Crystal	Symmetry	Case	lab value	Method	Remark	Result
NbTaK2O6	R3m	+1.5% biaxial strain in the (0001) plane	-	hybrid DFT (HSE06)	-	calculated lowest direct band-gap energy E_dir 3.684 eV
CoFe3	Imm2	-	-	DFT-PBEsol	doubtful	enthalpy of formation 0.03 eV/atom
Li3SbNi2O6	C2/m	C2/m order with 56% unlike pairs	-	HSEsol	-	calculated Eg 3.26 eV
14H-SiC	-	-	a = 3.08, c = 35.277 Å (diffraction); SiC (6H, P63mc): density = 3.21 g/cm³	DFT-PBE	-	cell length a 3.095 Å; unit cell dimension c 35.43 Å; theoretical density 3.172 g cm⁻³; mean nearest-neighbour (NN) spacing 1.895 Å; minimum nearest-neighbour distance for Si 1.894 Å
Ag3Cu3Sn2	Pm	-	-	DFT-PBEsol	-	cell length a 7.564 Å; lattice constant b 4.485 Å; unit cell dimension c 7.653 Å; theoretical density 9.670 g cm⁻³; mean nearest-neighbour (NN) spacing 2.741 Å; conventional unit cell angle β 96.17 degrees
In2CdSe2Te2	C2	+1.5% uniaxial strain along [100]	-	DFT (LDA)	-	hole effective mass mh* harmonically averaged over directions 0.141 m_e; strain-induced change in total energy 1.127 meV atom⁻¹; tension-positive uniaxial stress 0.812 GPa
Pb2LiRbCl6	P4/mmm	-	-	PET-MAD-S 1.6 (machine-learned potential)	-	average volume per atom 36.0 Å3/atom
TaScYKO6	P4mm	-	-	PBE+D3(BJ)	-	theoretical density 5.726 g cm⁻³; mean nearest-neighbour (NN) spacing 2.118 Å; cell length a 3.987 Å; unit cell dimension c 8.206 Å; average Sc-site bond length (5 nearest neighbors) 2.051 Å
MoReO6	P4/mmm	-	-	DFT-PBEsol	-	calculated Eg 0.00 eV
OsLiO3	R-3c	+3% biaxial strain in the (10-10) plane	-	PET-MAD-S 1.6 (machine-learned potential)	-	average volume per atom 10.1 Å3/atom
Zn2MgO3	Cmc2_1	+1.5% shear strain between [010] and [100]	-	MACE-MPA-0 (machine-learned potential)	-	strain-induced change in total energy 0.354 meV atom⁻¹; tangential stress 0.614 GPa
ScMg2AsO2	I4/mmm	at 4 GPa	-	DFT-PBEsol	-	cell length a 3.858 Å; unit cell dimension c 10.77 Å; theoretical density 4.152 g cm⁻³; mean nearest-neighbour (NN) spacing 2.150 Å; average As-site bond length (4 nearest neighbors) 2.728 Å
Ni5PtMn2	P4/mmm	-	-	AM05	-	net magnetization 1.15 μ_B/atom
PtPdGeSi	Pmn2_1	-	-	PET-OMat-S (machine-learned potential)	-	average volume per atom 16.0 Å3/atom
Sn4SiGeP8	Pm	-	-	DFT (r2SCAN)	-	N(E) within ~0.4 eV of EF 0.138 states/eV per atom
Hf3GeO8	Pmm2	-	-	DFT-PBEsol	-	cell length a 3.486 Å; lattice constant b 7.027 Å; unit cell dimension c 5.247 Å; theoretical density 9.511 g cm⁻³; mean nearest-neighbour (NN) spacing 1.949 Å; distance from germanium to the closest atom in its first coordination shell 1.832 Å
SrC2N2Se2	C2/c	-	-	HSE06@PBE	-	calculated lowest direct band-gap energy E_dir 4.421 eV
In3NAs2	P3m1	-	-	DFT (LDA)	-	average volume per atom 23.2 Å3/atom
Pb2MgO3	-	atomically thin sheet, on the lattice of MgSn2O3	-	PBE+D3(BJ)	-	valence band maximum below the vacuum level 4.62 eV
rhombohedral GeTe	-	+2.4% uniaxial strain along [0001], other dimensions held	-	DFT-PBEsol	-	frequency of the lowest Γ-point optical mode (negative values denote imaginary frequencies) 91.11 1/cm
AlInMn4B4	Cmmm	+1.5% shear strain between [001] and [100]	-	DFT-PBEsol	-	net magnetization 0.10 μ_B/atom
TiSSe	-	atomically thin sheet, on the lattice of ZrSSe	-	DFT (r2SCAN)	-	electron affinity (EA) 5.63 eV
FeTlO3	R-3c	-3% biaxial strain in the (10-10) plane, other dimensions held	-	DFT-PBE	-	N(E) within ~0.2 eV of EF 0.518 states/eV per atom; spin polarization near EF -44.69 %; largest atomic spin magnetic moment 2.447 μ_B; mean in-plane stress (negative in compression) -10.49 GPa
BaVO2S	Pmm2	+2.25% uniaxial strain along [010], other dimensions held	-	rev-vdW-DF2	-	N(E) within ~0.2 eV of EF 0.446 states/eV per atom; spin polarization near EF 78.15 %; largest atomic spin magnetic moment 0.744 μ_B
KY2AgO4	C2/m	-1.6% biaxial strain in the (010) plane	-	PET-MAD-S 1.6 (machine-learned potential)	-	strain-induced change in total energy 4.611 meV atom⁻¹; mean in-plane stress (negative in compression) -3.056 GPa
ScZn2CuS4	I-42m	-	-	PET-MAD-S 1.6 (machine-learned potential)	-	enthalpy of formation -1.18 eV/atom
Al3Ga3WO12	R3	-	-	PET-MAD-S 1.6+D3(BJ) (machine-learned potential)	-	stiffness matrix element C44 133.1 GPa; VRH Poisson's ratio 0.302; longitudinal wave speed cL in a polycrystal 7.701 km/s; polycrystalline shear wave velocity 4.100 km/s; elastic Debye temperature θD 645.4 K
W3MoSe8	Pmm2	+1.2% uniaxial strain along [010]	-	DFT-PBE	-	hole effective mass mh* harmonically averaged over directions 0.870 m_e
Sn7Si5	P3m1	-1.2% uniaxial strain along [11-20]	-	DFT-PBEsol	-	strain-induced change in total energy 0.656 meV atom⁻¹; tension-positive uniaxial stress -0.650 GPa
β-tridymite SiO2	-	+1% biaxial strain in the (0001) plane	-	CHGNet 0.3.0 (machine-learned potential)	-	strain-induced change in total energy 2.625 meV atom⁻¹; mean in-plane stress (negative in compression) 2.427 GPa
ReMo3S5Se3	Pm	+1.5% biaxial strain in the (001) plane	-	PBE+D3(BJ)	-	distance from selenium to the furthest atom in its first coordination sphere 2.548 Å; lattice strain Δd/d0 of the (001) planes -0.708 %
CsKI2	R-3m	at 2 GPa	-	DFT-PBEsol	-	bulk elastic modulus 20 GPa